First-principles data

compound, space group, case, functional, mean atomic volume [Å³ per atom], experiment
Pb3Ge7, Cm, -, PET-MAD-S 1.6 (machine-learned potential), 28, -
Zn2SeTe, R3m, +0.5% biaxial strain in the (0001) plane, PET-OMat-S (machine-learned potential), 27, -
ordered Cd0.5Hg0.5Te, R3m, -, Stillinger-Weber (force field), 34, -
In3Ni2Sr, P6/mmm, -, DFT-PBE, 21, -
chalcopyrite CuAlSe2, I-42d, -, WC, 22, volume = 21.54 Å³/atom (diffraction)
ordered Mg0.25Cd0.25Zn0.5S, P3m1, +0.75% strain applied along the [11-20] axis, DFT-PBE, 22, -
sinoite (Si2N2O), -, +1% strain applied along the [100] axis, DFT-PBE, 12, unstrained Si2N2O (Cmc21): volume = 11.76 Å³/atom (diffraction)
zinc-blende Si0.5Sn0.5, -, -, optB88-vdW, 28, -
PbTiCSn, P3m1, -, PW91, 22, -
spinel Ti2MnO4, -, +1.5% strain applied along the [110] axis, CHGNet 0.3.0 (machine-learned potential), 12, -
gamma-GaSe, R3m, -, DFT (LDA), 24, GaSe (P63/mmc): volume = 24.24 Å³/atom (diffraction)
hcp Ag, -, -1% strain applied along the [0001] axis, EAM (force field), 17, unstrained Ag (P63/mmc): volume = 17.81 Å³/atom (diffraction)